1. low cristobalite (SiO2), +1% (100) biaxial strain: LDA theoretical minimum vertical band gap 5.909 eV; vs expt.: unstrained SiO2 (P42/mnm): optical gap 8.75 eV (single crystal, 290 K, optical absorption threshold)
2. Ni8La2SiGe (#71): r2SCAN mean atomic volume 14 Å^3/atom
3. Cu4Au2Pt (#139): MACE-MPA-0 (machine-learned potential) softest optical mode frequency at q = 0 (negative if unstable) 45.97 cm⁻¹
4. cubic spinel V2MgO4, uniaxially strained by +1.6% along [001], zero transverse strain: r2SCAN (remark: not the ground state) average DOS within approximately ±0.4 eV of the Fermi level 0.512 states/eV per atom, spin polarization around the Fermi energy 99.74 %, largest atomic spin magnetic moment 1.655 μB, strain-induced change in total energy 1.803 meV/atom, uniaxial stress (tension positive) 3.353 GPa; vs expt.: V2MgO4 (Fd-3m): ordered moment 0.47 μB (for V, the component along c, at a low temperature, by neutron diffraction, on a single crystal)
5. Mg2Cd3STe4 (#44): PBEsol formation energy per atom -0.6 eV/atom
6. rock-salt MgSe, -1.5% [111] uniaxial strain: DD-r²SCANH theoretical energy band gap 3.3 eV; vs expt.: unstrained MgSe (zincblende, F-43m): band gap 4.0 eV
7. Ga3Cu2 (#164): PBEsol (remark: without LO-TO splitting) maximum zone-center phonon frequency (no LO-TO splitting) 232 cm⁻¹
8. GaZn2AuBa (#44): PBEsol average DOS within approximately ±0.2 eV of the Fermi level 0.544 states/eV per atom, free-carrier plasma energy averaged over all directions 4.461 eV, product of resistivity and electron mean free path, averaged over directions 16.54 10⁻¹⁶ Ω m²
9. HgZnSeS (Cc), +2.4% uniaxial strain along [010]: DSH theoretical minimum vertical band gap 1.428 eV
10. ZrNa2F6 (#162): r2SCAN formation energy per atom -3.6 eV/atom
11. WP (P63/mmc), started as wurtzite: PET-OMAD-S (machine-learned potential) mean atomic volume 17 Å^3/atom; vs expt.: WP (Pnma): volume 14.39 Å³/atom (diffraction)
12. TiRh5 (Cmmm), at 15 GPa: HISS (remark: without LO-TO splitting) maximum zone-center phonon frequency (no LO-TO splitting) 305 cm⁻¹
13. Zn2SrBaSi2 (#164): SG4 softest optical mode frequency at q = 0 (negative if unstable) 78.83 cm⁻¹
14. SnCdTe2 (#166), at the lattice parameters of MgSnTe2: rSCAN average DOS within approximately ±0.2 eV of the Fermi level 0.224 states/eV per atom, average Fermi velocity 5.895 10⁵ m/s
15. Ra3BaF8 (#221): PBEsol direction-averaged optical dielectric constant 2.440, static refractive index n(0) averaged over directions 1.562, Δn (ne − no) 0.000
16. RbLa2NaTe4 (#10): r2SCAN softest optical mode frequency at q = 0 (negative if unstable) 42.91 cm⁻¹